DFT results

* TlAgS (Pnma): HSE calculated least direct gap 1.07 eV
* CoF2 (P-31m): r2SCAN+U calculated least direct gap 3.89 eV
* ferroelectric alpha-dipotassium tetrabromozincate: GGA-PBE calculated least direct gap 3.74 eV
* PtSeS (P3m1): HSE calculated least direct gap 1.15 eV
* trigonal BaAc2SeF6 (P-3m1, #164): r2SCANh calculated least direct gap 4.63 eV, density 6.94 g/cm³, energy above competing phases 20 meV/atom
* orthorhombic potassium strontium orthovanadate (Pnma, #62): r²SCAN calculated least direct gap 4.28 eV
* α-iron trifluoride: r2SCAN+U calculated least direct gap 4.15 eV
* α-germanium monotelluride (R3m, #160): HSE calculated least direct gap 0.96 eV, calculated band gap with spin-orbit coupling 0.63 eV; vs measured: optical gap 0.8 eV (crystalline, approximate absorption edge, probably Burstein-shifted above the true gap)
* rhombohedral barium borate (R3c, #161): r²SCAN calculated least direct gap 5.53 eV
* tetragonal hafnium tin oxide Hf2SnO6 (P42/mnm, #136): HSE calculated least direct gap 4.69 eV
* hexagonal lithium cadmium borate: HSE calculated least direct gap 4.20 eV
* triclinic LiBeBO3 (P-1, #2): HSE calculated least direct gap 8.29 eV
* Rb2NaCuCl6 (I4/mmm), no spin: r2SCAN+rVV10 calculated least direct gap 0.36 eV
* tetragonal cesium silver chloride CsAgCl2 (P4/mbm, #127): HSE calculated least direct gap 3.64 eV
* Ra5Bi2O9Cl2 (R-3m): HSE calculated least direct gap 1.71 eV
* trigonal cesium lutetium fluoride CsLuF4 (P-3m1, #164): HSE calculated least direct gap 8.82 eV, density 5.86 g/cm³, energy above competing phases 75 meV/atom
* fluorite-type MgF2 (Fm-3m): r2SCAN0 calculated least direct gap 10.91 eV, density 3.55 g/cm³, energy above competing phases 162 meV/atom; vs measured: MgF2 (P42/mnm): band gap 12.4 eV (reflectance), density 3.127 g/cm³ (298 K)
* LuHfO2N (P3m1): HSE calculated least direct gap 4.06 eV, density 10.75 g/cm³
* tetragonal RbBrCl2 (P4/mmm, #123): HSE calculated least direct gap 3.06 eV
* Pb2LaClF6 (R3m): r2SCANh calculated least direct gap 4.93 eV, density 6.70 g/cm³, energy above competing phases 57 meV/atom
* CaNi3O4 (Pm-3n): r2SCAN+U calculated least direct gap 0.34 eV
* Cs2LiAl3F12 (R-3m): r²SCAN calculated least direct gap 8.44 eV
* TlAuSe3 (C2/c): HSE calculated least direct gap 1.66 eV
* LiNi2MnO4 (P1): r2SCAN+U calculated least direct gap 1.45 eV